First-principles data

[PBE] hexagonal-diamond germanium: density = 5.057 g cm⁻³, mean nearest-neighbour (NN) spacing = 2.489 Å, lattice parameter along the a axis = 4.057 Å, c lattice constant = 6.692 Å, mean Ge-site bond distance (CN = 4) = 2.493 Å; vs measured: Ge (Fd-3m): density = 5.36 g/cm³ (298 K); Ge (P63/mmc): a = 3.986, c = 6.577 Å (nanostructure, synchrotron X-ray diffraction)
[PBEsol] cubic CaCl2 (calcium chloride) (Fm-3m): density = 2.529 g cm⁻³, mean nearest-neighbour (NN) spacing = 2.871 Å, lattice parameter along the a axis = 6.631 Å, mean Cl-site bond distance (CN = 4) = 2.871 Å; vs measured: CaCl2 (hydrophilite, Pnnm): density = 2.15 g/cm³
[PBE] cubic MoFe2Al (Fm-3m) (remark: not the ground state): density = 7.769 g cm⁻³, mean nearest-neighbour (NN) spacing = 2.535 Å, lattice parameter along the a axis = 5.854 Å, mean Mo-site bond distance (CN = 8) = 2.535 Å
[PBE] rhombohedral Sn2GeC2 (R3m): density = 6.311 g cm⁻³, mean nearest-neighbour (NN) spacing = 2.104 Å, lattice parameter along the a axis = 3.138 Å, c lattice constant = 61.85 Å, mean C-site bond distance (CN = 4) = 1.976 Å
[PBE] Ca8ZnCdO10 (R-3m): density = 4.002 g cm⁻³, mean nearest-neighbour (NN) spacing = 2.380 Å, lattice parameter along the a axis = 3.399 Å, c lattice constant = 81.91 Å, mean Ca-site bond distance (CN = 6) = 2.403 Å
[r2SCAN] zinc-blende CdS (F-43m): density = 4.712 g cm⁻³, mean nearest-neighbour (NN) spacing = 2.548 Å, lattice parameter along the a axis = 5.884 Å, mean S-site bond distance (CN = 4) = 2.548 Å; vs measured: density = 4.82 g/cm³ (cubic), a = 5.82 Å (cubic, X-ray diffraction)
[r²SCAN+D3(BJ)] trigonal selenium: density = 4.854 g cm⁻³, mean nearest-neighbour (NN) spacing = 2.384 Å, c lattice constant = 5.021 Å, shortest interatomic distance involving Se = 2.384 Å; vs measured: density = 4.79 g/cm³ (α, blue, hexagonal, 293 K), a = 4.364, c = 4.959 Å (grey, hexagonal (A8), 293 K)
[PBEsol] tetragonal AgGaSn (I4mm): density = 8.181 g cm⁻³, mean nearest-neighbour (NN) spacing = 2.888 Å, lattice parameter along the a axis = 3.157 Å, c lattice constant = 12.07 Å, mean Ga-site bond distance (CN = 12) = 3.038 Å
[PBEsol] cubic BaFeO3 (Pm-3m), ↑↓↑↓ spin stacking of (111) planes: density = 6.679 g cm⁻³, mean nearest-neighbour (NN) spacing = 2.119 Å; vs measured: BaFeO3 (perovskite type): density = 6.303 g/cm³ (X-ray cell volume)
[PBEsol] hexagonal Sc2GaN3 (P-6m2), ordered, space group P3m1, 33% unlike pairs: density = 4.486 g cm⁻³, mean nearest-neighbour (NN) spacing = 2.078 Å, lattice parameter along the a axis = 3.599 Å, c lattice constant = 13.31 Å
[r2SCAN] cubic MnS2 (manganese disulfide) (Pa-3): density = 4.691 g cm⁻³, mean nearest-neighbour (NN) spacing = 2.243 Å, lattice parameter along the a axis = 5.524 Å, mean Mn-site bond distance (CN = 6) = 2.308 Å; vs measured: MnS2 (hauerite, Pa-3): density = 3.5 g/cm³
[PBE] tetragonal NaBiS2 (sodium bismuth sulfide) (P4/mmm): density = 5.278 g cm⁻³, mean nearest-neighbour (NN) spacing = 2.779 Å, lattice parameter along the a axis = 4.094 Å, c lattice constant = 5.559 Å, mean S-site bond distance (CN = 6) = 2.856 Å
[PBE+D3(BJ)] TaWS2Se2 (P-6m2): density = 8.408 g cm⁻³, mean nearest-neighbour (NN) spacing = 2.502 Å, lattice parameter along the a axis = 3.283 Å, c lattice constant = 12.41 Å, mean Ta-site bond distance (CN = 6) = 2.568 Å
[rev-vdW-DF2] PtMoSe2Te2 (P-6m2): density = 8.499 g cm⁻³, mean nearest-neighbour (NN) spacing = 2.652 Å, lattice parameter along the a axis = 3.442 Å, mean Pt-site bond distance (CN = 6) = 2.732 Å
[PBEsol] tetragonal ReAuZn2 (P4/mmm): density = 14.60 g cm⁻³, mean nearest-neighbour (NN) spacing = 2.697 Å, lattice parameter along the a axis = 2.697 Å, c lattice constant = 8.040 Å, mean Re-site bond distance (CN = 12) = 2.720 Å
[PBE] tetragonal ordered Hf0.25Zr0.5Ti0.25S2 (I-42m): density = 4.486 g cm⁻³, mean nearest-neighbour (NN) spacing = 2.449 Å, lattice parameter along the a axis = 6.190 Å, c lattice constant = 12.86 Å, average first-shell bond length around the S site = 2.509 Å
[PBEsol] K2CrO4 (Cmcm): density = 2.610 g cm⁻³, mean nearest-neighbour (NN) spacing = 1.944 Å, lattice parameter along the a axis = 6.146 Å, unit-cell parameter b = 10.09 Å, c lattice constant = 7.968 Å, average first-shell bond length around the K site = 2.693 Å; vs measured: K2CrO4 (Pnma): density = 2.732 g/cm³
[PBEsol] tetragonal Li2Cr2CS (P4mm): density = 3.831 g cm⁻³, mean nearest-neighbour (NN) spacing = 2.163 Å, lattice parameter along the a axis = 3.510 Å, c lattice constant = 5.698 Å, mean Cr-site bond distance (CN = 4) = 2.129 Å
[PBEsol] V3Ge (Pm-3m): density = 7.068 g cm⁻³, mean nearest-neighbour (NN) spacing = 2.656 Å, lattice parameter along the a axis = 3.755 Å, mean V-site bond distance (CN = 12) = 2.656 Å
[PBE] rhombohedral SnPbGe2 (R3m): density = 6.164 g cm⁻³, mean nearest-neighbour (NN) spacing = 2.718 Å, lattice parameter along the a axis = 4.475 Å, c lattice constant = 21.96 Å, mean Pb-site bond distance (CN = 4) = 2.767 Å
[PBEsol] orthorhombic ZrW3Si4 (Pmm2): density = 10.23 g cm⁻³, mean nearest-neighbour (NN) spacing = 2.546 Å, lattice parameter along the a axis = 3.094 Å, unit-cell parameter b = 7.639 Å, c lattice constant = 5.187 Å, average first-shell bond length around the W site = 2.790 Å
[r2SCAN] monoclinic Sc2Y2AlN5 (C2/m): density = 4.973 g cm⁻³, mean nearest-neighbour (NN) spacing = 2.227 Å, lattice parameter along the a axis = 10.76 Å, unit-cell parameter b = 3.223 Å, c lattice constant = 7.980 Å, lattice parameter β (conventional cell) = 118.3 degrees
[PBEsol] rhombohedral HgZrH6 (R-3m): density = 7.529 g cm⁻³, lattice parameter along the a axis = 3.212 Å, c lattice constant = 22.05 Å, mean Hg-site bond distance (CN = 8) = 2.518 Å
[PBEsol] monoclinic ordered Ta0.5Nb0.5Bi (Pc): density = 12.85 g cm⁻³, mean nearest-neighbour (NN) spacing = 2.847 Å, lattice parameter along the a axis = 5.380 Å, unit-cell parameter b = 5.380 Å, c lattice constant = 6.736 Å, lattice parameter β (conventional cell) = 113.5 degrees
[PBE] CaMgO2 (Imma): density = 3.337 g cm⁻³, mean nearest-neighbour (NN) spacing = 2.252 Å, lattice parameter along the a axis = 6.473 Å, unit-cell parameter b = 9.155 Å, c lattice constant = 6.476 Å
[PBEsol] rock-salt hafnium nitride, (001) biaxial strain, ε = -1.5%: density = 14.48 g cm⁻³, mean nearest-neighbour (NN) spacing = 2.211 Å, shortest N nearest-neighbour distance = 2.211 Å, distance from N to its farthest first-shell neighbor = 2.256 Å, out-of-plane strain ε⊥ for the (001) orientation = 0.503 %; vs measured: unstrained HfN (Fm-3m): density = 13.7 g/cm³
[r2SCAN] monoclinic TiSi2O6 (C2): density = 2.574 g cm⁻³, mean nearest-neighbour (NN) spacing = 1.640 Å, lattice parameter along the a axis = 9.327 Å, unit-cell parameter b = 4.911 Å, c lattice constant = 5.637 Å, lattice parameter β (conventional cell) = 91.09 degrees
[PBEsol] PtLi3Sn4 (P2/m): density = 6.725 g cm⁻³, mean nearest-neighbour (NN) spacing = 2.678 Å, lattice parameter along the a axis = 5.312 Å, unit-cell parameter b = 4.424 Å, c lattice constant = 7.264 Å, lattice parameter β (conventional cell) = 92.24 degrees
[PBEsol] Sn5Si2C3 (Cm): density = 5.892 g cm⁻³, mean nearest-neighbour (NN) spacing = 2.148 Å, lattice parameter along the a axis = 23.20 Å, unit-cell parameter b = 2.807 Å, c lattice constant = 6.053 Å, lattice parameter β (conventional cell) = 101.3 degrees
[r2SCAN] rhombohedral HfTaCN (R3m): density = 14.02 g cm⁻³, mean nearest-neighbour (NN) spacing = 2.229 Å, lattice parameter along the a axis = 3.178 Å, c lattice constant = 15.66 Å, mean Ta-site bond distance (CN = 6) = 2.237 Å
[PBE] cubic Ba2TiRuO6 (Fm-3m): density = 6.632 g cm⁻³, mean nearest-neighbour (NN) spacing = 2.171 Å, lattice parameter along the a axis = 8.043 Å, mean Ba-site bond distance (CN = 12) = 2.844 Å
[PBE] trigonal MoFeP2 (P-3m1): density = 6.713 g cm⁻³, mean nearest-neighbour (NN) spacing = 2.314 Å, lattice parameter along the a axis = 3.271 Å, c lattice constant = 5.705 Å, mean Fe-site bond distance (CN = 6) = 2.256 Å